Computed values

formula & symmetry & case & functional & volume [Å³/atom] & experimental value \\
\hline
AlGe$_2$Sb & I-42d & - & DFT (LDA) & 25.5 & - \\
CuNbF$_6$ & Fm-3m & - & DFT-r2SCAN & 16.7 & - \\
tetradymite-type Bi$_2$Se$_2$Te & - & biaxially strained by -0.75% in the (0001) plane & GFN1-xTB (tight binding) & 27.2 & unstrained Bi2Se2Te (R-3m): volume 29.43 Å³/atom (diffraction) \\
HfTaTi$_2$N$_4$ & Pmmm & - & DFT-PBEsol & 10.2 & - \\